{"compound": "MnP-type nickel monosilicide", "space_group": "Pnma, no. 62", "system": "(001) in-plane biaxial strain of +1.5%", "method": "DFT-PBEsol", "volume [Å³ per atom]": 12.0, "experiment": "unstrained NiSi (Pnma): volume = 12.15 Å³/atom (diffraction)"}
{"compound": "FeVF6", "space_group": "R-3, no. 148", "method": "MACE-MPA-0 (machine-learned potential)", "volume [Å³ per atom]": 15.0}
{"compound": "Zn3S2Se", "space_group": "P-4m2, no. 115", "method": "DFT-r2SCAN", "volume [Å³ per atom]": 20.6}
{"compound": "In2Pd3Ni", "space_group": "P-3m1, no. 164", "method": "PET-OMat-S (machine-learned potential)", "volume [Å³ per atom]": 16.4}
{"compound": "ordered Sn1.5Ge0.5C", "space_group": "Cm, no. 8", "method": "PET-MAD-S 1.6 (machine-learned potential)", "volume [Å³ per atom]": 19.5}
{"compound": "GaAgSc", "space_group": "P-6m2, no. 187", "system": "ε_[1-100] = -0.75%, uniaxial", "method": "DFT-PBEsol", "volume [Å³ per atom]": 17.8}
{"compound": "Hg2KBSe2S2", "space_group": "Pmn21, no. 31", "method": "SevenNet-l3i5 (machine-learned potential)", "volume [Å³ per atom]": 25.0}
{"compound": "Hg8S6TeSe", "space_group": "Pm, no. 6", "method": "DFT-r2SCAN", "volume [Å³ per atom]": 27.5}
{"compound": "ZrTe", "space_group": "Fm-3m", "method": "DFT-PBEsol", "volume [Å³ per atom]": 24.4, "experiment": "ZrTe (P-6m2): volume = 23.68 Å³/atom (diffraction)"}
{"compound": "GeSi3", "space_group": "P-4m2", "system": "-1.5% biaxial strain in the (001) plane", "method": "GFN1-xTB (tight binding)", "volume [Å³ per atom]": 22.2}
{"compound": "GaAl3Mg4As4O4", "space_group": "P1, no. 1", "method": "DFT-PBEsol", "volume [Å³ per atom]": 16.6}
{"compound": "NbNi3", "space_group": "Pm-3n", "method": "PET-OMAD-S (machine-learned potential)", "volume [Å³ per atom]": 12.2, "experiment": "NbNi3 (Pmmn): volume = 12.32 Å³/atom (diffraction)"}
{"compound": "ordered Ga0.75Al0.25N", "space_group": "I-42m, no. 121", "system": "ε_[001] = -4.5%, uniaxial", "method": "DFT-PBEsol", "volume [Å³ per atom]": 11.0}
{"compound": "Ti4SiSn", "space_group": "C2/m", "method": "DFT-PBEsol", "volume [Å³ per atom]": 16.4}
{"compound": "CdSr2O3", "space_group": "Imm2, no. 44", "system": "(001) in-plane biaxial strain of +0.8%", "method": "OFR2", "volume [Å³ per atom]": 15.8}
{"compound": "Mo2SrBaO8", "space_group": "Pm, no. 6", "system": "(100) in-plane biaxial strain of +0.8%", "method": "DFT-r2SCAN", "volume [Å³ per atom]": 16.5}